Q: What does GGA-PBEsol give for ScZrPt2 [P-3m1]?
A: The cell volume per atom is 17.9 Å³ per atom.

Q: What does r²SCAN give for Li3PdH3 [P4/mmm]?
A: The ρ(300 K) is 22.4 μΩ-cm.

Task: estimate the phonons alone in PBEsol, at 300 K, with spin-orbit coupling result for Ta2ReTc [Fm-3m].
Answer: phonon-limited electrical resistivity at 300 K including spin-orbit coupling 4.65 μΩ-cm and electron mean free path at 300 K including spin-orbit coupling 41.3 nm

Task: estimate the r²SCAN+rVV10 result for TaO2(ClO2) [P21].
Answer: frequency of the lowest-lying optical mode 50 cm^-1, max. Gamma-point phonon frequency (incl. LO/TO splitting) 947 cm^-1, total bandwidth of hyperbolic dispersion 614 cm^-1 and lowest polar transverse optical phonon frequency ωTO 81 cm^-1

Q: What does r²SCAN give for PtYP [#187]?
A: The total magnetic moment per atom is 0.00 μ_B/atom.

Task: estimate the r²SCAN result for Sr2ScVO6 [R32].
Answer: density 4.94 g/cm³ and cohesive energy (E_coh) 6.15 eV per atom

Task: estimate the HSE result for Ga2Cu2Se3S [#42].
Answer: calculated Eg (direct) 1.10 eV, density 5.23 g/cm³ and E_hull (compound itself excluded from the hull) 17 meV atom⁻¹
Experiment gives CuGaS0.5Se1.5 (alloy, I-42d) a band gap of 1.87 eV (experimental value quoted from Samanta).

Q: What does r²SCAN give for ZnYCsTe3 [#63]?
A: The E_f is -1.32 eV per atom.

Q: What does r²SCAN give for stannite-type CuMn2InSe4 [I-42m]?
A: The cell volume per atom is 24.7 Å³ per atom.

Q: What does r²SCAN+rVV10 give for ZnK2Cs2P2 [#166] (element: K)?
A: The lowest phonon frequency ω_min across Γ (acoustic modes excluded) and the cell-doubling q-points in vdW-inclusive r2SCAN is 24 cm^-1.

Task: estimate the r²SCAN result for PdK5SbH2 [#123].
Answer: cell volume per atom 30.6 Å³ per atom

Task: estimate the HSE result for BaLi2S2 [#139].
Answer: calculated Eg (direct) 2.93 eV